DFT results

Task: estimate the SCAN result for the (0 1 0) monoclinic SnGe2N4 surface (P2_1/m, #11) (film 8.0 angstroms in thickness).
Answer: calculated Eg 0.43 eV

Task: estimate the HSE06@PBE result for monoclinic SrHfTa2O8 (Cm, #8).
Answer: calculated Eg 5.07 eV

Q: What does r2SCAN give for the (001) surface of Ti3O5 (Cmcm) (9.7 Å film)?
A: The calculated Eg is 0.00 eV.
When bulk Ti3O5 (C2/m) is measured, the band gap is 0.3 eV (single crystal, 295 K, onset of optical conductivity from polarized reflectivity).

Q: What does LDA give for Zn4Te2SeS (P-42m)?
A: The calculated Eg is 0.80 eV.

Task: estimate the r2SCAN result for a sheet of Sb2AsPO8.
Answer: calculated Eg 4.18 eV

Task: estimate the HSE06@PBE result for the (0 1 0) monoclinic Ga2AlAs3 surface (Cm, #8) (film 12.1 angstroms in thickness).
Answer: calculated Eg 1.54 eV

Task: estimate the GLLB-SC result for a thin film exposing the (11-20) face of GaSb (approximately 8 Å thick, with As on the outermost Sb sites).
Answer: calculated Eg 1.99 eV

Task: estimate the GLLB-SC result for a thin film exposing the (110) face of ZnO (approximately 10 Å thick, with Cd on the outermost Zn sites).
Answer: calculated Eg 1.80 eV